## CuGa2 (space group Fm-3m)
r²SCAN results
cell volume per atom: 15.8 Å³/atom
experiment: CuGa2 (P4/mmm): volume = 15.59 Å³/atom (diffraction)

## Cu2ZrGeO6 (space group C2/m, No. 12)
r²SCAN results
formation energy per atom: -1.93 eV per atom

## V3As2O9 (space group P21)
r²SCAN+U results
formation energy per atom: -2.04 eV per atom

## SnSb2Te4 (space group R-3m, No. 166)
r²SCAN+rVV10 results
crystallographic density Dx: 6.37 g/cm³
ΔE vs. competing phases: 1 meV per atom
atomization energy per atom: 2.90 eV per atom
experiment: density = 6.493 g/cm³ (trigonal, calculated from lattice parameters)

## Gd3O4 (space group P2_1/c, No. 14)
r²SCAN results
maximum local moment m_max: 6.89 Bohr magnetons
net magnetization: 0.17 T
energy by which FM order is favored over the best competing order: -30 meV per magnetic atom

## ZnFe2S4 (space group Ama2)
HSE06 results
theoretical bandgap energy: 1.53 eV

## SrAu3Al4 (space group P4/mmm, No. 123)
r²SCAN results
crystallographic density Dx: 8.12 g/cm³
ΔE vs. competing phases: -1 meV per atom
atomization energy per atom: 3.91 eV per atom
DOS at EF: 0.37 per eV per atom

## Ba2GaGe2 (space group Cmcm)
r²SCAN results
cell volume per atom: 29.9 Å³/atom

## MnFeHfN3 (space group P2_1/m, No. 11)
r²SCAN results
crystallographic density Dx: 7.62 g/cm³
ΔE vs. competing phases: 72 meV per atom
atomization energy per atom: 5.66 eV per atom
DOS at EF: 0.25 per eV per atom

## CuGa3O5 (space group P2_1, No. 4)
r²SCAN results
net spin moment: 0.00 Bohr magnetons per atom

## Li2NbO3 (space group R-3c), (11-20) surface
r²SCAN results
surface energy: 1.08 J/m²

## Al6TaV3O16 (space group P-1)
HSE06 results
cell volume per atom: 10.7 Å³/atom